According to DFT-r2SCAN, the lutetium magnesium nitride LuMg3N3 (P63/mmc) has a mean atomic volume of 12.7 Å³/atom.
According to r²SCAN+rVV10, elemental bismuth-II has a mean atomic volume of 33.1 Å³/atom. Measurements on Bi (R-3m) find a volume of 35.39 Å³/atom (diffraction).
According to DFT-PBE, LiBOF2 (Pna21) has a mean atomic volume of 11.2 Å³/atom.
At the DFT-r2SCAN level, intermetallic Zr3Ti2Pt3 (P63/mcm) shows a mean atomic volume of 18.4 Å³/atom.
According to DFT-r2SCAN, the lithium aluminum silicide LiAlSi (F-43m) has a mean atomic volume of 17.3 Å³/atom. In the lab, LiAlSi (F-43m) shows a volume of 17.38 Å³/atom (diffraction).
According to DFT-r2SCAN, the cerium zirconium oxide Ce3ZrO8 (P4/mmm) has a mean atomic volume of 12.8 Å³/atom.
According to DFT-PBE, K2NaBP2 (C2/m) has a mean atomic volume of 27.6 Å³/atom. Experimentally, it has a volume of 27.16 Å³/atom (diffraction).
At the r²SCAN+U level, RbCr3TeO8 (C2/m) shows a mean atomic volume of 16.4 Å³/atom.
At the DFT-r2SCAN level, Ag3BO3 (silver(I) orthoborate) (R32) shows a mean atomic volume of 13.4 Å³/atom. Experiment gives it a volume of 13.59 Å³/atom (diffraction).
According to r²SCAN+rVV10, Rb2MgHfS4 (C2) has a mean atomic volume of 30.6 Å³/atom.
According to DFT-r2SCAN, InSnGeTe (P-3m1) has a mean atomic volume of 33.1 Å³/atom.
At the r²SCAN+rVV10 level, SBr2 (Fdd2) shows a mean atomic volume of 31.5 Å³/atom.
According to DFT-r2SCAN, the lithium manganese antimonide Li3MnSb2 (I-42d) has a mean atomic volume of 22.5 Å³/atom.
At the DFT-r2SCAN level, La2MgGeO6 (R-3) shows a mean atomic volume of 11.7 Å³/atom.
According to DFT-PBEsol, double perovskite Sr2CuIrO6 has a mean atomic volume of 12.1 Å³/atom.
According to r²SCAN+U, the yttrium copper cobalt oxide Y2CuCoO6 (P21/c) has a mean atomic volume of 10.8 Å³/atom.
According to DFT-r2SCAN, the lithium manganese rhodium phosphide Li2MnRhP2 (P4/nmm) has a mean atomic volume of 15.4 Å³/atom.
According to DFT-HSE06, the lutetium bismuth fluoride LuBiF6 (P312) has a mean atomic volume of 18.5 Å³/atom.
At the DFT-r2SCAN level, Zr3WOs3Si2 (P-62m) shows a mean atomic volume of 16.7 Å³/atom.
At the DFT-HSE06 level, K2HgO2 (I4/mmm) shows a mean atomic volume of 21.8 Å³/atom. Measurements on K2HgO2 (I4/mmm) find a volume of 21.47 Å³/atom (diffraction).
At the DFT-r2SCAN level, the titanium iron carbide Ti3Fe3C (P4/nmm) shows a mean atomic volume of 12.5 Å³/atom.
According to DFT-r2SCAN, intermetallic Nb2Mn3Fe (C2) has a mean atomic volume of 14.2 Å³/atom.
At the DFT-r2SCAN level, the osmium rhodium silicide Os3RhSi4 (R3) shows a mean atomic volume of 13.4 Å³/atom.
According to DFT-PBE, B2 FeBe has a mean atomic volume of 9.2 Å³/atom.